DFT results

At the LDA level, a B-for-Ge substitution in scheelite zirconium germanate (1-in-8 replacement) shows a total spin magnetic moment of the cell of 1 μB and a largest single-site spin moment (m_max) of 0.215 μB.

At the PBEsol level, a (100) slab of Pt4Rh4W [I4/mmm] (thickness t = 8.2 Å) shows a surface formation energy of 2.75 J/m².

At the PBEsol level, IrNaK2H6 [Fm-3m] shows a Voigt–Reuss–Hill shear modulus of 20.71 GPa, a VRH Young's modulus of 51.09 GPa, an elastic stiffness c11 of 52.51 GPa, an elastic stiffness c12 of 21.61 GPa and an elastic stiffness c44 of 25.20 GPa.

According to r2SCAN, the (11-20) surface of Sc4PdZnGa2 [R-3m] (11.7 Å film) has an E_vac − E_F of 3.84 eV.

According to LDA, a neutral Al monovacancy (8-fold site) in Al2Cu2Pt [P3m1] (30-atom supercell, elemental reference states) (remark: doubtful: it includes the strain energy of another functional's geometry) has a ΔE_f of 2.38 eV.

At the PBEsol+SOC level, a (110) slab of plutonium monotelluride (PuTe) [Fm-3m] (thickness t = 10.9 Å) shows a DOS near E_F (about ±0.2 eV) of 3.539 states/eV per atom, a largest single-site spin moment (m_max) of 5.245 μB and a maximum absolute site-resolved orbital moment m_orb of 2.499 μB.

According to r2SCAN, a (110) slab of Al5CuNi3Ir [P4mm] (thickness t = 6.2 Å) has an E_vac − E_F of 4.84 eV.

At the PET-OMAD-S (machine-learned potential) level, a Bi-for-Ge substitution (next to 2 Ge and 2 Sn) in SnGe [Cm] (1-in-18 replacement) shows a substitution energy of 0.41 eV.

According to r2SCAN, GaCrVTa5 [Pmm2] (remark: doubtful) has a theoretical density of 13.51 g/cm^3, a mean NN distance of 2.585 Å, a lattice parameter a of 5.113 Å, a cell parameter along the b axis of 5.125 Å, a cell parameter along the c axis of 5.054 Å and an average nearest-neighbor distance around V (CN = 14) of 2.963 Å.

According to PBEsol, Ba3CaRh8In4 [R-3m] has a formation enthalpy of -0.27 eV atom⁻¹.

At the AK13 level, a Ta-for-Ga substitution in hexagonal gallium phosphide (1-in-18 replacement) shows a computed largest energy gap near the Fermi level of 1.144 eV and a computed energy separation between the highest filled and lowest empty states of 1.144 eV. Experimentally, GaP (P63mc) has a band gap of 2.19 eV (nanostructure, film, 10 K, photoluminescence excitation).

According to MACE-MPA-0 (machine-learned potential), a neutral I monovacancy in a sheet of Sc2S2BrI (36-atom supercell, elemental reference states) has a ΔE_f of 1.90 eV.